DFT results

Task: estimate the hybrid DFT (HSE06) result for the Ga3AuSc4 (110) surface (P4/mmm, #123) (7.1 Å thick) (remark: doubtful).
Answer: electronic DOS in a window of about ±0.2 eV centered on the Fermi energy 0.626 states/eV per atom

Q: What does LAK give for a neutral missing Hf atom in Mn4VHf (F-43m, #216) (24 atoms per supercell) (remark: doubtful)?
A: The electronic DOS in a window of about ±0.4 eV centered on the Fermi energy is 0.854 states/eV per atom, the spin polarisation near the Fermi level is -26.99 %, the net spin magnetic moment per cell is 37.21 μ_B and the largest local magnetic moment (spin contribution) is 3.253 μ_B.

Task: estimate the SOGGA result for Al2GaLa5 (I4/mcm, #140).
Answer: electronic DOS in a window of about ±0.4 eV centered on the Fermi energy 1.130 states/eV per atom

Q: What does BEEF-vdW give for the Sr4SbBr5 (100) surface (C2/m, #12) (9.2 Å thick) (remark: doubtful: it includes the strain energy of another functional's geometry)?
A: The surface energy per unit area is 0.2 J/m².

Q: What does DFT-PBEsol give for the Sn2In3Au3 (110) surface (Pmm2, #25) (4.8 Å thick)?
A: The surface energy per unit area is 0.5 J/m².

Q: What does r²SCAN+D4 give for the Sr2As (100) surface (I4/mmm, #139) (4.8 Å thick)?
A: The surface energy per unit area is 0.3 J/m².

Task: estimate the PBEsol+SOC result for MoWCo3Pt4 (Cm).
Answer: electronic DOS in a window of about ±0.4 eV centered on the Fermi energy 0.915 states/eV per atom, largest local magnetic moment (spin contribution) 1.180 μ_B and highest atom-resolved orbital moment m_L in absolute value 0.033 μ_B

Task: estimate the hybrid DFT (HSE06) result for the Au4PtY5 (101) surface (P4/mmm, #123) (6.9 Å thick).
Answer: calculated electronic band gap 0.0 eV

Q: What does DFT (r2SCAN) give for Ti substituting for V in ScVO4 (Cmcm) (1 in 6)?
A: The ΔE_sub is 1.4 eV.

Task: estimate the hybrid DFT (HSE06) result for a substitutional B impurity at the Be site in Zn3BeSe4 (I-42m, #121) (1 out of 4).
Answer: calculated largest energy gap near the Fermi level 2.576 eV and calculated occupied-unoccupied gap 0.000 eV

Task: estimate the r²SCAN+D3(BJ) result for Na2FrAsS4 (I-42m, #121).
Answer: hole conductivity effective mass (directional harmonic mean) 1.329 m0

Task: estimate the DFT-PBEsol result for niobium gallium carbide MAX phase.
Answer: electronic DOS in a window of about ±0.4 eV centered on the Fermi energy 0.398 states/eV per atom

Q: What does DFT-PBEsol give for InAgSeTe (R3m, #160)?
A: The wavenumber of the lowest-lying optical phonon at the Brillouin zone centre (negative if imaginary) is 27.18 cm^-1.

Task: estimate the B1WC result for Ga9TeSe5S3 (P31m) (close pair).
Answer: calculated largest energy gap near the Fermi level 1.734 eV and calculated occupied-unoccupied gap 1.734 eV

Q: What does DFT (LDA) give for a substitutional F impurity at the O site in Rb2Cs2OBr2 (I4/mmm, #139) (1 out of 5)?
A: The calculated largest energy gap near the Fermi level is 0.700 eV and the calculated occupied-unoccupied gap is 0.000 eV.

Q: What does DFT-PBEsol give for the Al2Zn3Mg2 (100) surface (C2/m, #12) (9.1 Å thick)?
A: The surface energy per unit area is 0.8 J/m².

Task: estimate the hybrid DFT (HSE06) result for a neutral missing Ta atom (14-fold site) in PtTa8 (I4/mmm, #139) (27-atom simulation cell, Ta-rich chemical potentials) (remark: doubtful: it includes the strain energy of another functional's geometry).
Answer: ΔE_f 3.2 eV

Q: What does hybrid DFT (HSE06) give for the monoclinic wolframite-type copper tungstate (010) surface (11.0 Å thick) (remark: not the ground state)?
A: The mean NN distance is 1.839 Å, the slab thickness between the outermost nuclei is 10.17 Å and the shortest nearest-neighbor distance is 1.730 Å.

Task: estimate the MS1 result for GdGa3O6 (C2/m).
Answer: calculated electronic band gap 2.9 eV

Task: estimate the HSE06+D3(BJ) result for Br substituting for Te in Mo2Se3Te (P-6m2) (1 in 6).
Answer: calculated largest energy gap near the Fermi level 0.820 eV, calculated occupied-unoccupied gap 0.000 eV and largest local magnetic moment (spin contribution) 0.184 μ_B
In experiments on Mo2Se3Te (alloy, P63/mmc), the optical gap is 1.42 eV (1 layer, photoluminescence peak).

Task: estimate the HSE12s result for the Ag3Mg4Ge (11-20) surface (R-3m, #166) (11.6 Å thick).
Answer: WF 4.0 eV

Task: estimate the HSEsol result for the Zn2CdMg2S5 (100) surface (I-4m2, #119) (7.8 Å thick).
Answer: calculated electronic band gap 3.3 eV

Q: What does DFT (r2SCAN) give for a neutral missing Si atom in AlSc2Si2 (P4/mbm, #127) (30 atoms per supercell)?
A: The electronic DOS in a window of about ±0.4 eV centered on the Fermi energy is 0.417 states/eV per atom.

Task: estimate the DFT (r2SCAN) result for La2Ca4As3O2 (I4/mmm, #139) (remark: doubtful).
Answer: electronic DOS in a window of about ±0.4 eV centered on the Fermi energy 0.235 states/eV per atom